DFT results

crystal; symmetry; system; functional; remark; result; experiment
zinc blende boron nitride; -; +1% biaxial strain in the (111) plane, other dimensions held; r2SCAN meta-GGA; -; "reciprocal of the direction-averaged inverse hole effective mass 0.503 m₀; elastic strain energy 3.610 meV/atom; mean in-plane stress σ∥ (positive = tensile) 10.40 GPa"; -
magnesia (MgO); -; -; WC; -; reciprocal of the direction-averaged inverse hole effective mass 0.845 m₀; -
rock salt calcium sulphide; -; +1.5% biaxial strain in the (001) plane, other dimensions held; DFT-LDA; -; "reciprocal of the direction-averaged inverse hole effective mass 0.461 m₀; elastic strain energy 5.159 meV/atom; mean in-plane stress σ∥ (positive = tensile) 2.445 GPa"; -
antifluorite Na2S; Fm-3m; -; PW91; doubtful; reciprocal of the direction-averaged inverse hole effective mass 0.924 m₀; -
TiSiC2; P-4m2, tetragonal; -; GGA-PBEsol; -; "reciprocal of the direction-averaged inverse hole effective mass 1.193 m₀; Hill shear modulus 56.95 GPa; isotropic Young's modulus in the Voigt–Reuss–Hill (VRH) scheme 155.3 GPa; second-order elastic constant C11 359.0 GPa; second-order elastic constant C12 67.89 GPa"; -
moissanite-6H (silicon carbide); -; +3% uniaxial strain along [0001]; GGA-PBEsol; -; "reciprocal of the direction-averaged inverse hole effective mass 0.693 m₀; elastic strain energy 14.66 meV/atom; applied uniaxial stress (σ > 0 for tension) 15.16 GPa"; unstrained SiC (6H, P63mc): hole mass = 1 m_e
CdCS3; R-3c; -; GGA-PBE; doubtful; reciprocal of the direction-averaged inverse hole effective mass 0.950 m₀; -
copper scandium oxide (CuScO2); R-3m, rhombohedral; on the lattice of CuInO2; DFT-LDA; doubtful; reciprocal of the direction-averaged inverse hole effective mass 0.986 m₀; -
GePbC2; P-4m2, tetragonal; -; LAK; -; reciprocal of the direction-averaged inverse hole effective mass 0.091 m₀; -
cadmium telluride (CdTe); -; -; r2SCAN meta-GGA; -; reciprocal of the direction-averaged inverse hole effective mass 0.206 m₀; hole mass = 0.63 m_e (zincblende, 300 K)
half-Heusler TiPtGe; F-43m; -; rSCAN; -; reciprocal of the direction-averaged inverse hole effective mass 0.623 m₀; -
GaAlN2; R3m, rhombohedral; -; GGA-PBEsol; -; reciprocal of the direction-averaged inverse hole effective mass 0.502 m₀; -
tetragonal rutile stannic oxide; -; -1.5% biaxial strain in the (001) plane; GGA-PBEsol; -; "reciprocal of the direction-averaged inverse hole effective mass 1.367 m₀; elastic strain energy 5.412 meV/atom; mean in-plane stress σ∥ (positive = tensile) -4.487 GPa"; -
CdZnSSe; P3m1; -; DFT-LDA; -; reciprocal of the direction-averaged inverse hole effective mass 0.260 m₀; -
rock-salt RbF; Fm-3m; at 3 GPa; rSCAN; -; reciprocal of the direction-averaged inverse hole effective mass 2.345 m₀; -
ScAlN2; R3m, rhombohedral; on the lattice of GaAlN2; rSCAN; doubtful; reciprocal of the direction-averaged inverse hole effective mass 3.403 m₀; -
zinc-blende GaP; F-43m; at 1 GPa; PBE+D3; doubtful; reciprocal of the direction-averaged inverse hole effective mass 0.211 m₀; GaP (F-43m) at ambient pressure: hole mass = 0.5 m_e (298 K)
rock salt sodium bromide; -; at 2 GPa; GGA-PBEsol; -; "reciprocal of the direction-averaged inverse hole effective mass 0.874 m₀; Hill shear modulus 15.14 GPa; isotropic Young's modulus in the Voigt–Reuss–Hill (VRH) scheme 39.14 GPa; second-order elastic constant C11 68.63 GPa; second-order elastic constant C12 12.83 GPa"; "NaBr (Fm-3m) at ambient pressure: Young's modulus = 29 GPa, C11 = 39.65 GPa (300 K); NaBr (rock salt, Fm-3m) at ambient pressure: shear modulus = 11.57 GPa (295 K, Hill average of single-crystal constants, ultrasonic pulse); NaBr (rock-salt, Fm-3m) at ambient pressure: C12 = 9.7 GPa (single crystal, 293 K)"
MgZnSe2; P3m1, trigonal; -0.5% biaxial strain in the (0001) plane; DFT-LDA; -; "reciprocal of the direction-averaged inverse hole effective mass 0.329 m₀; elastic strain energy 0.423 meV/atom; mean in-plane stress σ∥ (positive = tensile) -0.530 GPa"; -
Ga2InN3; P3m1; -; PBE+SOC; -; reciprocal of the direction-averaged inverse hole effective mass 0.171 m₀; -
NaCl-type barium selenide; -; -; DFT-LDA; -; reciprocal of the direction-averaged inverse hole effective mass 0.431 m₀; -
quicklime (CaO); -; at 4 GPa; DFT-LDA; -; "reciprocal of the direction-averaged inverse hole effective mass 0.788 m₀; Hill shear modulus 94.21 GPa; isotropic Young's modulus in the Voigt–Reuss–Hill (VRH) scheme 233.0 GPa; second-order elastic constant C11 303.7 GPa; second-order elastic constant C12 69.17 GPa"; "CaO (Fm-3m) at ambient pressure: shear modulus = 81 GPa, Young's modulus = 181 GPa (polycrystal, 273 K); CaO (NaCl type, Fm-3m) at ambient pressure: C11 = 223 GPa (single crystal, 298 K); CaO (lime, Fm-3m) at ambient pressure: C12 = 57.7 GPa (single crystal, 298 K)"
B3 zinc(II) oxide; -; +2% biaxial strain in the (001) plane; WC; -; "reciprocal of the direction-averaged inverse hole effective mass 0.297 m₀; elastic strain energy 2.722 meV/atom; mean in-plane stress σ∥ (positive = tensile) 1.833 GPa"; unstrained ZnO (P63mc): hole mass = 0.59 m_e (overall value)
Sc2GaAlN4; R3m; -; TPSS; -; reciprocal of the direction-averaged inverse hole effective mass 0.615 m₀; -
Ga3AlP4; I-42m, tetragonal; -; GGA-PBEsol; -; reciprocal of the direction-averaged inverse hole effective mass 0.242 m₀; -
YGaN2; P-4m2, tetragonal; +0.75% biaxial strain in the (110) plane; LAK; -; "reciprocal of the direction-averaged inverse hole effective mass 1.483 m₀; elastic strain energy 1.552 meV/atom; mean in-plane stress σ∥ (positive = tensile) 1.023 GPa"; -
BPSe4; I-4; -; r2SCAN meta-GGA; -; reciprocal of the direction-averaged inverse hole effective mass 0.406 m₀; -
Cs2AgBiCl6 double perovskite; Fm-3m; -; MS2; -; reciprocal of the direction-averaged inverse hole effective mass 0.432 m₀; -
c-boron phosphide; -; -; GGA-PBEsol; -; "reciprocal of the direction-averaged inverse hole effective mass 0.279 m₀; Hill shear modulus 163.3 GPa; isotropic Young's modulus in the Voigt–Reuss–Hill (VRH) scheme 370.7 GPa; second-order elastic constant C11 346.3 GPa; second-order elastic constant C12 80.86 GPa"; shear modulus = 136 GPa, Young's modulus = 362 GPa (polycrystal, nanoindentation), C11 = 315 GPa (zincblende), C12 = 100 GPa (zincblende, 298 K, Brillouin scattering)
AlBN2; P-4m2, tetragonal; -; GGA-PBEsol; doubtful; reciprocal of the direction-averaged inverse hole effective mass 0.877 m₀; -
LiMgAs; F-43m; at 10 GPa; DFT-LDA; -; reciprocal of the direction-averaged inverse hole effective mass 0.305 m₀; -
In2GaN3; Immm, orthorhombic; -; GGA-PBEsol; -; "reciprocal of the direction-averaged inverse hole effective mass 0.642 m₀; Hill shear modulus 109.8 GPa; isotropic Young's modulus in the Voigt–Reuss–Hill (VRH) scheme 275.9 GPa; νH 0.257; longitudinal wave speed cL in a polycrystal 6.411 km s⁻¹"; -